First-principles data

soda niter (NaNO3), at 4 GPa
functional: PBEsol
remark: without LO-TO splitting
highest Γ-point phonon frequency: 1443 cm⁻¹
experiment: NaNO3 (R-3c): highest zone-centre phonon = 1384 cm⁻¹ (powder, film, micro-Raman)

TaNb5C6 (P-6), on the lattice of TaNb5N6
functional: PBE
theoretical electronic band gap: 0.00 eV

ScInN2 (P4/mmm, no. 123)
functional: r2SCAN
bulk modulus B: 198 GPa

face-centered cubic Cd
functional: PBE+D3(BJ)
bulk modulus B: 55 GPa
experiment: Cd (P63/mmc): bulk modulus = 46.7 GPa (298 K, isothermal)